[DFT (PBEsol)] intermetallic Co3PtNi2, (100)-oriented slab, about 11 Å thick, orientation given in the ordered crystal's axes, with palladium in place of the outermost nickel: density of states N(E) averaged over approximately E_F ± 0.2 eV = 1.093 states/eV per atom, spin polarisation of the electronic states near the Fermi level = -66.68 %, maximum local spin moment = 1.936 μ_B
[HSE06 hybrid DFT] scandium bismuth selenide (Sc4BiSe2) [P21/m], neutral V_Sc (8-fold site), periodic cell with 28 atoms: density of states N(E) averaged over approximately E_F ± 0.4 eV = 0.509 states/eV per atom
[DFT (PBEsol)] Hf3ZrCo4 [R-3m], neutral Co-on-Zr antisite, 32-atom cell (remark: doubtful: the cell isn't fully relaxed): density of states N(E) averaged over approximately E_F ± 0.4 eV = 0.877 states/eV per atom, spin polarisation of the electronic states near the Fermi level = 3.57 %, total spin moment per cell = 6.616 μ_B, maximum local spin moment = 0.830 μ_B
[DFT (PBEsol)] intermetallic Cu4ZnAl [C2/m], (010) facet, t_film = 7.0 Å: electron work function = 4.5 eV
[DFT-LDA] hafnium tantalum carbide (HfTaC2) [P4/nmm], (100) facet, t_film = 9.6 Å: electron work function = 4.1 eV
[PET-MAD-S 1.6 (machine-learned potential)] thallium lead selenide (Tl2Pb2Se3) [C2/m]: polycrystalline shear modulus in the Voigt-Reuss-Hill approximation = 9.70 GPa, aggregate Young's modulus Y (VRH) = 24.88 GPa, isotropic Poisson ratio (VRH) = 0.282, polycrystalline longitudinal sound velocity = 2.025 km/s, aggregate shear-wave velocity V_S = 1.116 km/s, Debye temperature Θ_D from the average sound velocity = 116.3 K
[r²SCAN+SOC] ZrTiMoPd [F-43m], (110) surface, 9.1 Å film (remark: doubtful: it includes the strain energy of another functional's geometry): surface energy γ = 2.1 J/m²
[HSE06 hybrid DFT] titanium gallium carbide (Ti2GaC) [R-3m], neutral V_Ga, periodic cell with 64 atoms: density of states N(E) averaged over approximately E_F ± 0.4 eV = 0.286 states/eV per atom
[HSE06 hybrid DFT] SnPSe3 [P21/c], S_Se (site 2 of 3), sublattice concentration 1/24: ΔE_sub = -0.2 eV
[r2SCAN meta-GGA] bismuth yttrium indium oxide (Bi2YInO6) [Pc]: calculated bandgap = 3.4 eV
[DFT (PBEsol)] Ca2PF [Pmmn], (010) facet, t_film = 8.5 Å: calculated bandgap = 0.3 eV
[r2SCAN meta-GGA] La6In2Al [P-62m]: density of states N(E) averaged over approximately E_F ± 0.2 eV = 1.234 states/eV per atom
[HSE06 hybrid DFT] TaVB4 [P6/mmm], (11-20) surface, 6.1 Å film: density of states N(E) averaged over approximately E_F ± 0.2 eV = 0.148 states/eV per atom
[HSE06 hybrid DFT] intermetallic Y8FeGa2 [C2/m], (110) facet, t_film = 4.8 Å: electron work function = 2.9 eV
[r2SCAN meta-GGA] cadmium zinc sulfide (CdZnS2) [Cm], (010) facet, t_film = 3.9 Å: conduction band minimum below the vacuum level = 3.4 eV
[DFT (PBEsol)] BaNi3Ga2 [P-1], (100) surface, 8.2 Å film: electron work function = 3.0 eV
[PET-MAD-S 1.6 (machine-learned potential)] Mg3SnSTeSe2 [Cm]: bulk modulus = 50 GPa
[MVS] Mg2ZrO4 [C2/m], (010) surface, 5.0 Å film: conduction band minimum below the vacuum level = 2.7 eV
[DD-RSH-CAM] scheelite-type barium tungsten oxide [I41/a], Ce_W, sublattice concentration 1/4: calculated widest DOS gap near the Fermi level E_F = 3.554 eV, total spin moment per cell = 2 μ_B, maximum local spin moment = 0.471 μ_B
[r2SCAN meta-GGA] titanium(IV) telluride (TiTe2) [R-3m], free-standing 2D crystal, 1-layer-thick film: electron work function = 4.9 eV [measured: TiTe2 (1T-CdI2 type, P-3m1): work function = 5.5 eV ((001) face, very-low-energy electron diffraction)]
[DFT (PBEsol)] intermetallic Zr6CuGa2 [P31m], Cd_Ga, sublattice concentration 1/12: density of states N(E) averaged over approximately E_F ± 0.4 eV = 1.116 states/eV per atom
[r2SCAN meta-GGA] intermetallic TiMo8 [I4/mmm], neutral V_Mo (next to 6 Mo and 2 Ti), periodic cell with 27 atoms: average outward displacement of the defect's nearest neighbors = -0.029 Å, maximum host-atom displacement = 0.084 Å
[PBEsol+SOC] M'-type gadolinium orthotantalate, Hf_Ta, with 25% hafnium (remark: doubtful): total spin moment per cell = 26.82 μ_B, maximum local spin moment = 6.729 μ_B, maximum magnitude of the site-projected orbital moment = 0.013 μ_B
[HSE03] Ca6RhPt [P-31c]: density of states N(E) averaged over approximately E_F ± 0.4 eV = 0.490 states/eV per atom
[MACE-MPA-0 (machine-learned potential)] La2BiSn3O6Br3 [Cm]: aggregate shear-wave velocity V_S = 2.014 km/s, Debye temperature Θ_D from the average sound velocity = 243.2 K
[LC-ωPBE] Zn4STe2Se [Pm]: calculated bandgap = 6.2 eV
[GAM] cesium nickel sulfide (Cs2Ni3S4) [Fmmm], (110) facet, t_film = 10.1 Å (remark: doubtful: it includes the strain energy of another functional's geometry): surface energy γ = 0.6 J/m²
[r²SCAN+SOC] intermetallic WMo8 [I4/mmm], neutral W_Mo (next to 8 Mo), 27-atom supercell, W-rich conditions (remark: doubtful: it includes the strain energy of another functional's geometry): formation energy E_f = 0.0 eV
[DFT (PBEsol)] intermetallic Sc2NiAl [P4/mmm], (110) facet, t_film = 9.1 Å: electron work function = 3.8 eV
[DFT (PBEsol)] ScHfCo2 [P4/mmm], (110) surface, 6.6 Å film: maximum local spin moment = 0.000 μ_B
[HSE06 hybrid DFT] vanadium nickel oxide (V3NiO8) [C2], neutral Ni_V (site 1 of 2), periodic cell with 24 atoms: density of states N(E) averaged over approximately E_F ± 0.4 eV = 0.004 states/eV per atom, total spin moment per cell = 7 μ_B, maximum local spin moment = 2.118 μ_B
[HSE06 hybrid DFT] Ti4SnC2Se [P-6m2], Hf_Ti (site 1 of 2), sublattice concentration 1/16: density of states N(E) averaged over approximately E_F ± 0.4 eV = 0.337 states/eV per atom